DFT results

With Stillinger-Weber (force field), we obtain for CdZn2S2Te (P3m1) a V/N of 24.1 A^3/atom.
Calculations on Na3CuI4 (R-3m) with DFT (PBE) yield a V/N of 31.5 A^3/atom.
Calculations on Ti$_5$HfC$_3$N$_3$ (Cm) (+1.2% isotropic strain within the (100) plane) with GFN1-xTB (tight binding) yield a V/N of 10.0 A^3/atom.
Calculations on Li2MnFeO4 (P2) (-1% biaxial strain in the (001) plane) with PET-OMat-S (machine-learned potential) yield a V/N of 9.4 A^3/atom.
Calculations on Ga$_6$Cr$_4$TiZr$_5$ (Amm2) with DFT (PBE) yield a V/N of 17.0 A^3/atom.
With GFN1-xTB (tight binding), we obtain for AlGa$_4$P$_5$ (R3m) a V/N of 22.3 A^3/atom.
When HfSi (Pnma) is measured, the volume is 16.97 Å³/atom (diffraction). Calculations on hafnium monosilicide (Cmmm) with DFT (PBE) yield a V/N of 17.8 A^3/atom.
In the lab, KCdF3 (Pnma) shows a volume of 16.13 Å³/atom (diffraction). Calculations on cubic perovskite potassium cadmium trifluoride with PBEsol+D3 yield a V/N of 16.7 A^3/atom.